Formula	Symmetry	Case	Method	Static k value	measured
ordered W₀.₇₅Mo₀.₂₅S₂	P6̄m2	(0001) in-plane biaxial strain of -1.5%	PBE+D3(BJ)	11.9	-
ordered Mg₀.₅Zn₀.₅O	P3m1	uniaxial strain ∥ [11̄00]: -1%	DFT-PBE	7.8	-
CaFCl	P63/mmc	-1% biaxial strain in the (11-20) plane	DFT-PBE	33.6	-
ordered Hf₀.₅Zr₀.₅O₂	P4̄m2	-	DFT-PBEsol	55.3	Hf0.5Zr0.5O2 (ferroelectric orthorhombic, Pca21): static permittivity 40 (film, 10 nm, C-V measurement)